First-principles data

r2SCAN+rVV10 gives InSmSrS4 [Pnma] a formation energy per atom of -1.88 eV per atom. DFT-r2SCAN gives Mg4MnTaN6 [Cm] a formation energy per atom of -0.97 eV per atom. learned potential, on a structure that it relaxed and DFT didn't gives the (001) face of Ir2YSi2 [I4/mmm] a MLIP adsorption energy of CO at the MLIP-relaxed geometry, without DFT relaxation of -1.38 eV. DFT-r2SCAN predicts that Mn5GeB2 [I4/mcm] has an average volume per atom of 10.7 Å3/atom. DFT-r2SCAN gives the (100) face of Ga9Pt2Tm3 [Immm] a workfunction of 4.16 eV. DFT-r2SCAN predicts that the (110) face of Sn5Al3Ir8Ta8Li3 [Cm] (remark: may be polar) has a surface energy σ of 2.36 J/m^2. DFT-r2SCAN gives CoTeSe [P213] a largest atom-resolved magnetic moment of 1.14 μB, a magnetization of 0.20 T, an absolute DOS spin polarization at EF of 94 % and a magnetic energy difference ΔE = E_other − EFM (lowest-energy other order) of 103 meV per magnetic atom. DFT-HSE06 predicts that SiC [Aem2] has a theoretical band gap of 3.25 eV. Experimentally, SiC (6-layer polytype, P63mc) has a band gap of 3.02 eV (an indirect gap, less the exciton's binding energy, at 4.2 K, by photoluminescence).